Calculated properties

| compound | symmetry | case | theory | remark | result | observed |
|---|---|---|---|---|---|---|
| LaVO3 (lanthanum vanadite) | R-3c | - | r²SCAN-L | not the ground state | electronic DOS in a window of about ±0.4 eV centered on the Fermi energy 0.473 states/eV per atom; degree of spin polarisation around E_F 99.82 %; largest local magnetic moment (spin contribution) 1.769 Bohr magnetons | LaVO3 (distorted perovskite, Pnma): ordered moment = 1.3 μB (for V, neutron scattering) |
| CsHgTlCl6 | P312 | (11-20) surface, 13.7 Å film | GAM | doubtful: it includes the strain energy of another functional's geometry | surface energy γ 0.06 J/m2 | - |
| SrIn2I4 | C2/m | (001) surface, 16.4 Å film | r²SCAN-L | - | EA 2.79 eV | - |
| CaHBr2 | P-1 | - | DD-PBE0 | - | calculated widest gap in the density of states around E_F 8.739 eV; calculated highest occupied to lowest unoccupied eigenvalue gap 8.739 eV | - |